We ran r2SCAN on Ni2Ag2In5Bi (space group P3m1) (at 0.5 GPa) and found that its volume is 21.0 Å³ per atom.

We ran LDA+SOC on rhombohedral Ag1 Ba1 Cu2 (space group #166) and found that its volume is 21.6 Å³ per atom.

We ran HSE06 on cubic Mg1 S1 (space group #216) and found that its volume is 22.7 Å³ per atom. Experimentally, Mg1 S1 (Fm-3m) has a volume of 17.61 Å³/atom (diffraction).

We ran PET-OMat-S (machine-learned potential) on orthorhombic La1 Ni1 Sn2 (space group #63) (+0.8% biaxial strain in the (001) plane) and found that its volume is 24.0 Å³ per atom.

We ran HSE06 on CsKCa2Sb2 (space group P4mm) and found that its volume is 41.8 Å³ per atom.

We ran PBEsol on HfMnPt2 (space group P4/mmm) and found that its volume is 15.3 Å³ per atom.

When rhombohedral C3 Cr2 N1 Ti2 (space group #166) is calculated with PBEsol, the volume is 8.8 Å³ per atom.

When hexagonal Ag2 Ba1 (space group #191) is calculated with r2SCAN, the volume is 29.7 Å³ per atom. In the lab, Ag2 Ba1 (Imma) shows a volume of 27.99 Å³/atom (293 K, diffraction).

When monoclinic Cs2 Pb1 S4 Zn2 (space group #12) (+1.6% biaxial strain in the (001) plane) is calculated with r2SCAN, the volume is 28.5 Å³ per atom.

When rhombohedral As4 S3 (space group #166) is calculated with rev-vdW-DF2 (remark: doubtful: it relaxed to a cell whose proportions differ from the given one's by over 8%), the volume is 20.9 Å³ per atom. Experimentally, As4 S3 (Pnma) has a volume of 26.08 Å³/atom (diffraction).

We ran PET-OMat-S (machine-learned potential) on orthorhombic Ir2 Pd3 Ru1 Si3 (space group #44) and found that its volume is 14.4 Å³ per atom.

When orthorhombic Br1 C7 F4 N1 (space group #33) (at 1 GPa) is calculated with r2SCAN+D3(BJ), the volume is 13.0 Å³ per atom. Experiment gives Br1 C7 F4 N1 (Pna21) at ambient pressure a volume of 14.34 Å³/atom (180 K, diffraction).

When tetragonal Co1 Pd4 Zn1 (space group #123) is calculated with PBEsol, the volume is 13.6 Å³ per atom.

When cubic Ru1 W1 (space group #221) is calculated with PET-OMat-S (machine-learned potential), the volume is 15.2 Å³ per atom.

When trigonal C1 Ga1 Mo1 Ti1 (space group #164) is calculated with PET-OMat-S (machine-learned potential), the volume is 13.5 Å³ per atom.

We ran PBEsol on monoclinic Ag2 Al2 S3 Te1 (space group #5) and found that its volume is 22.7 Å³ per atom.

We ran rev-vdW-DF2 on monoclinic ordered BCl0.5Br2.5 (space group #6) and found that its volume is 29.4 Å³ per atom.

We ran PET-MAD-S 1.6 (machine-learned potential) on A15 V3Sn (space group Pm-3n) and found that its volume is 15.0 Å³ per atom. Experiment gives it a volume of 15.39 Å³/atom (diffraction).

We ran LDA on trigonal Pt1 S6 Zr2 (space group #162) (+2% biaxial strain in the (0001) plane) and found that its volume is 21.0 Å³ per atom.

When tetragonal Al1 O8 Ta2 Ti1 (space group #82) is calculated with PBEsol, the volume is 9.9 Å³ per atom.

We ran r2SCAN on tetragonal B1 In2 La1 Mn2 (space group #123) and found that its volume is 19.4 Å³ per atom.

When Cu2STe (space group R3m) is calculated with PBEsol, the volume is 20.0 Å³ per atom.

When orthorhombic Ga2 Ni3 Zn3 (space group #47) is calculated with PBEsol, the volume is 12.3 Å³ per atom.

We ran PBEsol on In3AlP4 (space group Cm) and found that its volume is 24.0 Å³ per atom.

When tetragonal Co1 Ta2 (space group #140) (-0.8% uniaxial strain along [001]) is calculated with EAM (force field), the volume is 15.7 Å³ per atom. As measured, unstrained Co1 Ta2 (I4/mcm) has a volume of 15.49 Å³/atom (diffraction).

We ran PBEsol on orthorhombic S4 Sc2 Sn1 (space group #63) and found that its volume is 20.6 Å³ per atom.

We ran HSE06 on hexagonal Ag1 K2 (space group #191) and found that its volume is 41.4 Å³ per atom.

We ran r2SCAN on tetragonal Hf1 Si4 Ti1 Zr4 (space group #83) (+2% biaxial strain in the (001) plane) and found that its volume is 18.5 Å³ per atom.

We ran PBEsol on hexagonal ordered HfTe0.5Se0.5 (space group #187) and found that its volume is 20.5 Å³ per atom.

When rhodochrosite (MnCO3) (space group R-3c) (-1% uniaxial strain along [0001]) is calculated with r2SCAN, the volume is 10.2 Å³ per atom. As measured, unstrained MnCO3 (R-3c) has a volume of 10.29 Å³/atom (295 K, diffraction).

When tetragonal Co4 Ga1 (space group #87) is calculated with PBEsol, the volume is 10.8 Å³ per atom.

When orthorhombic C2 N2 (space group #61) (at 2 GPa) is calculated with HSE06+D3, the volume is 14.5 Å³ per atom.